Simulation summary

At the HSE06 hybrid DFT level, TcO₃F (technetium trioxide fluoride) (P2₁, no. 4) shows a calculated smallest valence-to-conduction band separation at the same k-point of 3.66 eV.
According to PBEsol, harmonic, NaNbB₂O₆ (P2₁, no. 4) has a lowest non-acoustic phonon frequency at Γ using the PBEsol functional (negative values denote imaginary modes) of 58 cm^-1, a PBEsol wavenumber of the highest mode at q = 0 with no LO-TO correction of 1457 cm^-1, a PBEsol-calculated frequency of the lowest-lying cell-doubling phonon (negative for an unstable mode) of -28 cm^-1, a most negative phonon frequency (PBEsol, 0 if no imaginary modes) of -28 cm^-1 and an ω_max (PBEsol phonons) of 1479 cm^-1.
At the r²SCAN+rVV10, against HSE06's band edges level, a H interstitial in Zn₂BeS₃ (Imm2, no. 44) shows an interstitial hydrogen donor depth EC − ED of 2.03 eV, an acceptor transition level relative to the valence band maximum of 2.08 eV and a deepest defect transition level, from the nearer of the VBM and CBM of 2.03 eV.
At the HSE (33% exact exchange) defect and phase energies in mass action level, MgTe with 48% ZnTe, doped with 10^17.3 cm⁻³ Li, grown at 600 °C with anion share 1 shows a chemical potential excess over saturation of -0.356 eV.
According to DFT (PBEsol), ThRhC₂ (Amm2, no. 38) has a magnetization M of 0.00 μB per atom.
At the DFT (PBE) level, a (100)-oriented surface of V₇Pt (Pm-3, no. 200) shows a surface formation energy of 2.70 J m-2.
At the r²SCAN+rVV10 level, Ba₃P₄ (Fdd2, no. 43) shows an atomic volume of 29.8 Å3/atom. In the lab, it shows a volume of 29.74 Å³/atom (diffraction).
At the r²SCAN, with faces that PET-OMat relaxed and DFT didn't level, Ni₂Ga₃ (P-3m1, no. 164) shows a formation energy of a 5 nm nanoparticle (slabs relaxed with an MLIP only) of -0.293 eV/atom.
At the r2SCAN meta-GGA level, a (110)-oriented surface of CsCl-type YMg shows a work function Φ of 3.65 eV.
At the r²SCAN+rVV10 level, a (103)-oriented surface of LuPt₂Si₂ (I4/mmm, no. 139) shows a surface formation energy of 1.45 J m-2.
At the DFT (PBE) level, a (311)-oriented surface of cubic Laves phase ThOs₂ shows a surface formation energy of 2.00 J m-2.
At the r2SCAN meta-GGA level, Rb₂Cu₉S₆ (P-3m1, no. 164) shows a formation energy of -0.43 eV/atom.
At the r²SCAN+rVV10 level, the (110) surface of Ga2SeS2 (Imm2) shows a depth of the conduction band minimum below the vacuum level in semilocal DFT of 4.51 eV and a semilocal ionisation potential IP = E_vac − EV of 5.63 eV.
According to r2SCAN meta-GGA, cubic rubidium magnesium hydride has a formation energy of -0.33 eV/atom.
At the r²SCAN+rVV10 level, LiAgO2 (Cmme) shows a D_calc of 5.52 g/cm^3, a formation energy with respect to competing phases of 36 meV/atom and an atomization energy per atom of 3.51 eV/atom.
According to r2SCAN meta-GGA, ThRhP (P-3m1, no. 164) has a magnetization M of 0.00 μB per atom.